DFT results

Mg2AgAlSe4 in I-42m, +1.6% biaxial strain in the (001) plane by HSE06 => volume per atom 25.7 Å³ per atom
YNi2Zn3 in P6/mmm by SOGGA => volume per atom 14.7 Å³ per atom
Li2BaCdSb2 in C2/m by MS0 (remark: doubtful: it relaxed to a cell whose proportions differ from the given one's by over 8%) => volume per atom 26.2 Å³ per atom
RhCu2Ga in P4/mmm by r²SCAN-L => volume per atom 12.9 Å³ per atom
ScIn2AlN4 in R3m by r²SCAN => volume per atom 11.3 Å³ per atom
CaCu4As2 in R-3m by SOGGA => volume per atom 15.3 Å³ per atom
epsilon-InSe by r²SCAN+D3(BJ) => volume per atom 29.6 Å³ per atom
Li4Sr3SnGeN6 in Cm by r²SCAN => volume per atom 13.7 Å³ per atom
Sc2PBi in P6_3/mmc, at 0.5 GPa by HSE06 => volume per atom 22.4 Å³ per atom
PbCdSSe in R3m by PET-MAD-S 1.6 (machine-learned potential) => volume per atom 24.6 Å³ per atom
ScTe in P6_3/mmc, +1.6% biaxial strain in the (0001) plane by TM => volume per atom 25.1 Å³ per atom; vs experiment: unstrained ScTe (P63/mmc): volume = 24.71 Å³/atom (293 K, diffraction)
W2SO5 in P4mm, +0.5% biaxial strain in the (110) plane by r²SCAN => volume per atom 18.2 Å³ per atom